Q: What does PET-OMat-S (machine-learned potential) give for KHAs2O6 (P21/c) (+1.2% biaxial strain in the (100) plane)?
A: The cell volume per atom is 14 Å³/atom.
In the lab, unstrained KHAs2O6 (P21/c) shows a volume of 13.29 Å³/atom (293 K, diffraction).

Q: What does r2SCAN meta-GGA give for GeSb2Te4 (I-4m2)?
A: The cell volume per atom is 32 Å³/atom.

Q: What does r2SCAN meta-GGA give for In₅P₂AsBi₂ (Cm)?
A: The cell volume per atom is 31 Å³/atom.

Q: What does EAM (force field) give for CoPt3Ni2 (P2/m)?
A: The cell volume per atom is 13 Å³/atom.

Task: estimate the rev-vdW-DF2 result for GeSb₂S₄ (R3m).
Answer: cell volume per atom 23 Å³/atom

Task: estimate the DFT (PBEsol) result for Zn3AlPAs2 (P-6m2).
Answer: cell volume per atom 19 Å³/atom

Q: What does r2SCAN meta-GGA give for SnSi₂O₆ (C2)?
A: The cell volume per atom is 14 Å³/atom.

Task: estimate the r2SCAN meta-GGA result for ordered Ga₀.₅Al₀.₅Bi (Pmc2₁).
Answer: cell volume per atom 32 Å³/atom